First-principles data

* Cd3SeTe2 (space group P-3m1, No. 164): DFT-PBEsol cell volume per atom 25.5 Å³ per atom
* RuPBr (space group P-6m2): DFT (LDA) total magnetic moment per atom 0.33 μB per atom
* CaCN2 (space group R-3m): DFT-PBEsol computed minimum direct band gap 4.296 eV
* CaMgGe (space group F-43m, No. 216): SevenNet-l3i5 (machine-learned potential) cell volume per atom 26.2 Å³ per atom
* anosovite-type tantalum(V) nitride, -1.6% biaxial strain in the (001) plane: DFT-PBE cell parameter a 3.844 Å, lattice constant b 10.15 Å, c lattice constant 10.48 Å, crystallographic density D_x 9.960 g/cm³, average nearest-neighbor distance 1.988 Å, minimum distance from N to its nearest neighbors 1.945 Å [experiment: Ta3N5 (Cmcm): a = 3.893, b = 10.264, c = 10.264 Å (diffraction, on the paper's own axes); unstrained Ta3N5 (Cmcm): density 9.85 g/cm³]
* Cs3Bi (space group Fm-3m): DFT-r2SCAN computed minimum direct band gap 1.167 eV
* Hf3Ti2N5 (space group R-3m), -2.25% biaxial strain in the (0001) plane, other dimensions held: DFT-PBE electronic density of states near the Fermi level (within about 0.2 eV) 0.314 states/eV per atom
* LaBiFe2O6 (space group R3, No. 146), +1.6% biaxial strain in the (0001) plane: DFT-r2SCAN (0001) out-of-plane strain -1.264 %
* infinite-layer CaCuO2: SevenNet-l3i5 (machine-learned potential) formation energy from the elements -1.78 eV atom⁻¹
* boron trioxide (B2O3) (space group R-3c, No. 167), +2% biaxial strain in the (0001) plane: r²SCAN+rVV10 strain-induced change in total energy 7.683 meV atom⁻¹, mean in-plane stress σ_∥ (positive = tensile) 6.762 GPa
* ZrO2 (space group P42/nmc): DFT-r2SCAN cell volume per atom 11.3 Å³ per atom [experiment: volume 11.13 Å³/atom (diffraction)]
* Zn3Al2O6 (space group R3m, No. 160): SevenNet-l3i5 (machine-learned potential) formation energy from the elements -2.09 eV atom⁻¹
* Sr2ZrCAs4 (space group C2/m, No. 12): DFT-PBE crystallographic density D_x 5.523 g/cm³, average nearest-neighbor distance 2.731 Å, cell parameter a 10.98 Å, lattice constant b 3.742 Å, c lattice constant 8.774 Å, angle between the a and c axes of the conventional cell 105.4 deg
* CoNi2Si6 (space group P-3m1, No. 164), +1.5% biaxial strain in the (0001) plane: revPBE electronic density of states near the Fermi level (within about 0.2 eV) 0.224 states/eV per atom, mean in-plane stress σ_∥ (positive = tensile) 4.495 GPa
* TiNiSi4 (space group R-3m, No. 166): MACE-MPA-0 (machine-learned potential) cell volume per atom 14.8 Å³ per atom
* delafossite PdCoO2: DFT-PBEsol cell parameter a 2.813 Å, c lattice constant 17.63 Å, crystallographic density D_x 8.133 g/cm³, average nearest-neighbor distance 1.909 Å [experiment: a = 2.83, c = 17.73 Å (3R delafossite, 300 K)]